mangangordonite (MnAl2(PO4)2(OH)2·8H2O): calculated and measured properties

Volume. Calculations give 8.21 Å³/atom with r2SCAN+U. In the lab it is 8.25 Å³/atom (diffraction).